Simulation summary

When the (11-20) surface of rhombohedral BiAlO3 in R3c (10.8 Å film) is calculated with PBEsol, the ionization potential is 5.71 eV.
When tetragonal NaC (sodium carbide) in I4_1/acd, No. 142 is calculated with PBEsol, the volume is 17.6 Å³/atom. In experiments on it, the volume is 18.12 Å³/atom (diffraction).
We ran r²SCAN on a neutral cesium monovacancy in α-cesium chloride (chlorine-rich, 32 atoms/cell) and found that its formation energy is 0.85 eV.
We ran MACE-MPA-0+D3(BJ) (machine-learned potential) on a neutral Co vacancy (next to 6 Co, 2 Ge and 5 Si) in Co4GeSi3 in R3 (32-atom cell, from the pure elements) and found that its formation energy is 1.53 eV.
When tetragonal Fe2Co6PdPtNi6 in I-42m, No. 121 is calculated with PBEsol, the magnetic moment is 1.23 μB/atom.
We ran r²SCAN on a neutral Na vacancy in O3-NaCrO2 in R-3m (28-atom cell) (remark: not the ground state) and found that its calculated widest gap near the Fermi level is 2.276 eV and its calculated gap between filled and empty levels is 0.000 eV.
When a 2D sheet of trigonal ZnI2O6 in P3, No. 143 (2 monolayers) is calculated with PBEsol+D3 (remark: doubtful), the ionization potential is 5.16 eV.
When the (001) surface of rutile hafnia (slab thickness = 6.4 Å) is calculated with HSE06, the calculated smallest direct gap is 5.759 eV. Experiment gives bulk HfO2 (monoclinic, P21/c) a smallest direct gap of 5.61 eV (powder, 300 K, diffuse reflectance).